NaLi5O3 in R-3m, No. 166 by HSE06 → calculated band gap 1.47 eV
Sr3Cu2Zn2P4 in P-3m1 by HSE06 → calculated band gap 0.56 eV
Ag2WS4 in I-42m by HSE06 → calculated band gap 2.13 eV
IrTeI in P6_3mc, No. 186 by r2SCAN+rVV10 → calculated band gap 0.97 eV
KAsSe2 in Cc, No. 9 by HSE06 → calculated band gap 2.29 eV
SiAs2S5 in C2 by HSE06 → calculated band gap 3.32 eV
NaLiZn2N2 in P-4m2 by r²SCAN → calculated band gap 0.37 eV
CsLiS in P2_13, No. 198 by r2SCANh → calculated band gap 4.21 eV
PdSeO3 in C2/m, No. 12 by HSE06+D3 → calculated band gap 2.54 eV [experiment: PdSeO3 (P21/m): optical gap = 2.71 eV (nanostructure, 2 layers, UV-vis absorption)]
Li2B2S5 in Cmcm, No. 63 by r²SCAN → calculated band gap 2.78 eV
Li3BN2 in R-3m, No. 166 by r²SCAN → calculated band gap 3.59 eV
Mn4Ni9Ge3 in Pm-3m by r2SCAN+rVV10 → calculated band gap 0.00 eV
Li5Fe3O8 in P2/m, No. 10 by r2SCAN+U → calculated band gap 0.00 eV
RuB in Cmcm by r²SCAN → calculated band gap 0.00 eV
Cs3BiBr6 in I4/m, No. 87 by DD-RSH-CAM with spin-orbit coupling → calculated band gap 4.79 eV
Zr2AsF2 in P-3m1 by r2SCAN+rVV10 → calculated band gap 0.00 eV
RbAsF6 in Fm-3m by PBE0 → calculated band gap 9.23 eV
K4Mn7As6 in C2 by r²SCAN → calculated band gap 0.69 eV
CuMo2Br3Cl4 in P2_1/m, No. 11 by r²SCAN → calculated band gap 1.47 eV
ordered HoOBr0.6Cl0.4 in P4/nmm, No. 129 by HSE06 (remark: 4f levels left out) → calculated band gap 5.72 eV
Ta3IrB6 in Pmmn by PBE → calculated band gap 0.00 eV
Ti5V2B12 in Immm, No. 71 by r²SCAN → calculated band gap 0.00 eV
Li2Be(NH2)4 in I-42m, No. 121 by HSE06 → calculated band gap 4.71 eV
NaFe(TeO3)2 in P21/c by HSE06 → calculated band gap 2.83 eV
RhUTe in I4/mmm by PBE → calculated band gap 0.00 eV
Co9Ni in P-3m1, No. 164 by r²SCAN → calculated band gap 0.00 eV
AlBAs2 in I-42d by HSEsol → calculated band gap 1.32 eV
LiYBe2O4 in I-4, No. 82 by r²SCAN → calculated band gap 5.98 eV
CsPdCrF6 in I-4m2, No. 119 by PBE → calculated band gap 0.00 eV
Ti2TcAu in Fm-3m by r²SCAN → calculated band gap 0.00 eV
V2CCl2 in P-3m1, No. 164 by r2SCAN+rVV10 → calculated band gap 0.00 eV
CdGaBO4 in I-4, No. 82 by r²SCAN → calculated band gap 3.11 eV